Simulation summary

crystal  space group  case  functional  remark  result  lab value
TiRh2Cu  P42/mmc, no. 131  (112) slab  r2SCAN meta-GGA  -  specific surface energy 2.20 J/m2  -
NaBiSe2  Fd-3m  -  DD-r2SCANH with spin-orbit coupling  -  difference between the lowest direct and fundamental band gaps (E_dir − E_g) in DD-r2SCANH 0.26 eV  -
Cr3Mo2O12  Pbcn  (010) surface  r2SCAN meta-GGA  -  specific surface energy 0.89 J/m2  -
GdMg7Hg24SbTe31  R3m  -  HSE06 hybrid DFT  -  theoretical band gap 0.77 eV  -
Sc3TaMo4O20  P-1, no. 2  -  r2SCAN+U  the magnetic order is undecided  magnetic moment per atom 0.07 μB per atom  -
Lu15W8TcO48  P1, no. 1  -  r2SCAN meta-GGA  -  rigidity modulus 85 GPa; Young modulus 220 GPa  -
LaCo2As2  I4/mmm, no. 139  -  r2SCAN meta-GGA  -  magnetic moment per atom 0.40 μB per atom  saturation moment per atom 0.2 μB (single crystal, 2 K, magnetization against field)
Ti4Ta3GaAlC6  P2/m, no. 10  -  r2SCAN meta-GGA  -  ρ_calc 8.41 g/cc; decomposition energy ΔE_d (compound minus competing phases) 42 meV per atom; atomisation energy per atom 7.10 eV atom⁻¹; DOS at the Fermi level 0.34 per eV per atom  -
MgMnHfO4  P4122, no. 91  (110) slab  r2SCAN+U  -  IP 4.77 eV  -
Cs6OTe  P21/m, no. 11  -  r2SCAN+rVV10  -  area-normalized exfoliation energy 15.9 meV/Å²  -
K2ZnZrSe4  Cm, no. 8  -  r2SCAN+rVV10  -  ρ_calc 4.38 g/cc; decomposition energy ΔE_d (compound minus competing phases) 17 meV per atom; atomisation energy per atom 3.92 eV atom⁻¹  -
scheelite-type HfSiO4  I41/a  interstitial Cu  r2SCAN, against HSE06's band edges  -  donor level below the CBM 1.05 eV; E_A − E_V 5.75 eV; deepest defect level measured from the nearest band edge 2.37 eV  -
Nd7ThRu8O24  Pmm2, no. 25  -  r2SCAN meta-GGA  -  average volume per atom 12.0 A^3/atom  -
W5Re2C7  Amm2, no. 38  v_C×, μ_C at the C-rich limit  r2SCAN meta-GGA  -  formation enthalpy 2.53 eV  -
La17ScZn17GeSi18  Pmm2, no. 25  -  DFT-LDA  -  ρ_calc 6.02 g/cc; decomposition energy ΔE_d (compound minus competing phases) 25 meV per atom; DOS at the Fermi level 0.77 per eV per atom  -
Cd3In2Sn3O12  P21/m, no. 11  -  r2SCAN meta-GGA  -  magnetic moment per atom 0.00 μB per atom  -
Gd2ThSiO4N2  Cmc21, no. 36  -  HSE06 hybrid DFT  -  average volume per atom 14.0 A^3/atom  -
ZnAl4As2Se4  C222, no. 21  -  r2SCAN+rVV10  -  theoretical band gap 2.23 eV  -
disilver trioxide  Fdd2, no. 43  -  HSE06 hybrid DFT  -  theoretical min. direct gap 1.96 eV; bandgap calculated with spin–orbit coupling (SOC) 1.71 eV  -
ZrFe2Si2  I4/mmm, no. 139  (001) slab  r2SCAN meta-GGA  -  specific surface energy 2.25 J/m2  -
CaIn2As2  R-3m, no. 166  -  r2SCAN meta-GGA  -  ρ_calc 5.18 g/cc; decomposition energy ΔE_d (compound minus competing phases) -51 meV per atom; atomisation energy per atom 3.30 eV atom⁻¹  -
Y2ZnSe4 spinel  -  -  G0W0 with spin-orbit coupling  -  theoretical band gap 1.47 eV  -
BiAsO3  P21/m, no. 11  -  r2SCAN+rVV10  -  average volume per atom 14.0 A^3/atom  -
Ni7Pt2B8  C2/m  (001) surface, slab: large  the study of adsorption in BEEF-vdW (on RPBE's structures)  -  BEEF-vdW ensemble uncertainty in the H adsorption energy 0.09 eV; BEEF-vdW ensemble uncertainty in the S adsorption energy 0.15 eV; BEEF-vdW ensemble uncertainty in the adsorption energy difference between H and S 0.08 eV  -
Fe2CoPd3  P4/mmm, no. 123  -  r2SCAN meta-GGA  -  bulk elastic modulus 176 GPa  -
NiAuAl  P4/nmm, no. 129  (111) slab, spin-unpolarized  r2SCAN+rVV10  -  specific surface energy 1.59 J/m2  -
Cu31S16  P1, no. 1  (011) slab, slab: large  RPBE  -  H adsorption energy (RPBE) 0.13 eV  -
Os2B3  P-6m2  -  r2SCAN meta-GGA  -  magnetic moment per atom 0.00 μB per atom  -
Ti4CuAu3  P4mm, no. 99  v_Cu×, μ_Cu at the Cu-rich limit  r2SCAN meta-GGA  -  formation enthalpy 1.08 eV  -
K4YSb3Te8  R-3m, no. 166  -  r2SCAN+rVV10  -  rigidity modulus 20 GPa; Young modulus 49 GPa  -
Rb3TaTe4  I-43m  -  r2SCAN+rVV10  -  theoretical band gap 1.59 eV  -
LiHf4Ta14Re16Bi4  P4/mmm  -  r2SCAN meta-GGA  -  ρ_calc 16.44 g/cc; decomposition energy ΔE_d (compound minus competing phases) 25 meV per atom; atomisation energy per atom 7.31 eV atom⁻¹; DOS at the Fermi level 0.32 per eV per atom  -